NbAlC in P4/nmm | r2SCAN meta-GGA | calculated band gap: 0.00 eV
MoAl5 in P6322, W substituting for Al (site 3 of 3), 1 in 30 | HSE06 hybrid DFT | DOS near E$_F$ (about ±0.4 eV): 0.221 states/eV per atom
BaMgBiH(100) slab in P4/nmm, film 4.7 angstroms in thickness | HSE06 hybrid DFT | calculated E$_g$^dir: 1.613 eV
alpha-TeO$_2$ in P4$_1$2$_1$2, Mo$_\text{Te}$ center, doped with 12.5% molybdenum | DFT (PBEsol) (remark: doubtful) | calculated widest DOS gap near the Fermi level E$_F$: 1.140 eV; vs experimental value: undoped TeO2 (P41212): band gap 3.58 eV (powder, 295 K, diffuse reflectance)